First-principles data

- Nb₄ZnIn₂C₂ in R3m: r2SCAN theoretical band-gap energy 0.00 eV
- In₅Al₇S₁₈ in P1: HSE06 theoretical band-gap energy 3.50 eV
- Cs7AsTe2 in P21/m, start: r²SCAN: GW (G0W0@r2SCAN) theoretical band-gap energy 1.33 eV
- WBSe3 in P-3m1: HSE06 theoretical band-gap energy 1.70 eV
- CuInGeSe₄ in I4̄: HSE06 theoretical band-gap energy 1.74 eV; vs observed: CuInGeSe4 (tetragonal): band gap 1.26 eV
- CaCdO₂ in Fd3̄m: HSE06 theoretical band-gap energy 3.47 eV; vs observed: Cd0.5Ca0.5O (alloy, Fm-3m): optical gap 2.83 eV
- tetragonal CdP₂: an optimally tuned hybrid with spin-orbit coupling theoretical band-gap energy 2.20 eV; vs observed: band gap 2.06 eV (single crystal, 300 K)
- cubic Cs₂AgInCl₆: HSE06 theoretical band-gap energy 2.37 eV
- La₂Te₂O₇ in Fd3̄m: HSE06 theoretical band-gap energy 2.40 eV
- GdBi₈Ge₇SbTe₁₉ in Cm: HSE06 theoretical band-gap energy 1.11 eV
- NaSc₆RhI₁₂ in R3̄: HSE06 theoretical band-gap energy 0.77 eV
- CsLiAl₄Sb₂Te₄ in Imm2: HSE06 theoretical band-gap energy 1.81 eV